Simulation summary

isotropic Eliashberg theory in r2SCAN gives orthorhombic C$_2$Mo$_3$ (No. 31) a superconducting critical temperature T$_c$ from the isotropic Eliashberg equations of 6.6 K. When C2Mo3 (complex hexagonal, P63/mmc) is measured, the superconducting temperature is 9 K (transition midpoint, quenched, sensitive to quench severity).

isotropic Eliashberg theory in r2SCAN predicts that orthorhombic B$_2$Mo$_4$SiTc (No. 42) has a superconducting critical temperature T$_c$ from the isotropic Eliashberg equations of 12.3 K.

isotropic Eliashberg theory in r2SCAN predicts that cubic Be$_4$CoSi (No. 216) (spin-orbit: if heavy) has a superconducting critical temperature T$_c$ from the isotropic Eliashberg equations of 0.1 K.

Eliashberg theory (on r2SCAN's linear response, with PBEsol's spin-orbit correction) predicts that V11ReSi4 (I-42m) (spin-orbit: if heavy) has a superconducting critical temperature T$_c$ from the isotropic Eliashberg equations of 20.4 K, a superconducting transition temperature from anisotropic Eliashberg theory in r2SCAN, including any correction for spin-orbit coupling of 22.3 K, a λ$_{ep}$ of 1.06, a r2SCAN logarithmically averaged phonon energy ħω_log, with the spin-orbit coupling correction if any of 26.3 meV, a Sommerfeld coefficient γ (r2SCAN, SOC-corrected where applicable) of 101.77 mJ/(mol K²) and a defect-free London length λ$_L$ calculated with r2SCAN, including the spin-orbit correction if any of 107 nm.

isotropic Eliashberg theory in r2SCAN gives rhombohedral As$_3$Y$_4$ (No. 166) a superconducting critical temperature T$_c$ from the isotropic Eliashberg equations of 0.0 K.

isotropic Eliashberg theory in r2SCAN predicts that trigonal PS$_2$ (No. 164) (spin-orbit: if heavy) has a superconducting critical temperature T$_c$ from the isotropic Eliashberg equations of 11.2 K.

isotropic Eliashberg theory in r2SCAN predicts that monoclinic BrCY (No. 12) (spin-orbit: if heavy) has a superconducting critical temperature T$_c$ from the isotropic Eliashberg equations of 6.1 K. Experimentally, it has a superconducting temperature of 5.04 K.

isotropic Eliashberg theory in r2SCAN gives Hf3Ti2NbN6 (Cm) a superconducting critical temperature T$_c$ from the isotropic Eliashberg equations of 11.1 K.

isotropic Eliashberg theory in PBEsol predicts that Th3P4-type La$_3$S$_4$ has a superconducting critical temperature T$_c$ from the isotropic Eliashberg equations of 13.4 K. When La3S4 (I-43d) is measured, the superconducting temperature is 8.25 K (by two different methods).

isotropic Eliashberg theory in r2SCAN gives rhombohedral B$_3$LiMg (No. 166) (spin-orbit: if heavy) a superconducting critical temperature T$_c$ from the isotropic Eliashberg equations of 12.9 K.

isotropic Eliashberg theory in r2SCAN predicts that tetragonal InTiZn$_2$ (No. 123) has a superconducting critical temperature T$_c$ from the isotropic Eliashberg equations of 0.0 K.

isotropic Eliashberg theory in r2SCAN gives cubic N$_3$Nb$_3$Sc (No. 221) (spin-orbit: if heavy) a superconducting critical temperature T$_c$ from the isotropic Eliashberg equations of 1.7 K.

isotropic Eliashberg theory in r2SCAN gives Ca4ZnSi7 (P-6m2) (spin-orbit: if heavy) a superconducting critical temperature T$_c$ from the isotropic Eliashberg equations of 12.5 K.

isotropic Eliashberg theory in r2SCAN predicts that monoclinic BaLaN$_4$ (No. 5) has a superconducting critical temperature T$_c$ from the isotropic Eliashberg equations of 1.1 K.

isotropic Eliashberg theory in r2SCAN gives cubic N$_7$Ti$_8$ (No. 225) (spin-orbit: if heavy) a superconducting critical temperature T$_c$ from the isotropic Eliashberg equations of 20.9 K.

isotropic Eliashberg theory in PBEsol gives orthorhombic C$_2$TiV (No. 59) a superconducting critical temperature T$_c$ from the isotropic Eliashberg equations of 6.7 K.

isotropic Eliashberg theory in r2SCAN predicts that monoclinic C$_5$NNb$_6$ (No. 12) has a superconducting critical temperature T$_c$ from the isotropic Eliashberg equations of 16.3 K.

isotropic Eliashberg theory in r2SCAN gives rhombohedral B$_5$CMg$_3$ (No. 155) a superconducting critical temperature T$_c$ from the isotropic Eliashberg equations of 0.0 K.

isotropic Eliashberg theory in r2SCAN gives monoclinic N$_5$Zr$_6$ (No. 12) a superconducting critical temperature T$_c$ from the isotropic Eliashberg equations of 4.3 K.

Eliashberg theory (on r2SCAN's linear response, with PBEsol's spin-orbit correction) gives hexagonal TeY (No. 194) (spin-orbit: if heavy) a superconducting critical temperature T$_c$ from the isotropic Eliashberg equations of 0.2 K, a superconducting transition temperature from anisotropic Eliashberg theory in r2SCAN, including any correction for spin-orbit coupling of 0.2 K, a λ$_{ep}$ of 0.39, a r2SCAN logarithmically averaged phonon energy ħω_log, with the spin-orbit coupling correction if any of 10.9 meV, a Sommerfeld coefficient γ (r2SCAN, SOC-corrected where applicable) of 4.17 mJ/(mol K²) and a defect-free London length λ$_L$ calculated with r2SCAN, including the spin-orbit correction if any of 68 nm. In the lab, TeY (Fm-3m) shows a superconducting temperature of 1.02 K.

isotropic Eliashberg theory in r2SCAN predicts that fluorite-type H$_2$Nb (spin-orbit: if heavy) has a superconducting critical temperature T$_c$ from the isotropic Eliashberg equations of 1.0 K.

isotropic Eliashberg theory in PBEsol gives Pd5BH4 (C2/m) a superconducting critical temperature T$_c$ from the isotropic Eliashberg equations of 0.5 K.

isotropic Eliashberg theory in r2SCAN predicts that monoclinic MoScTc$_7$Zr$_3$ (No. 8) has a superconducting critical temperature T$_c$ from the isotropic Eliashberg equations of 15.5 K.

isotropic Eliashberg theory in r2SCAN gives hexagonal B$_4$InMg$_3$ (No. 187) (spin-orbit: if heavy) a superconducting critical temperature T$_c$ from the isotropic Eliashberg equations of 0.3 K.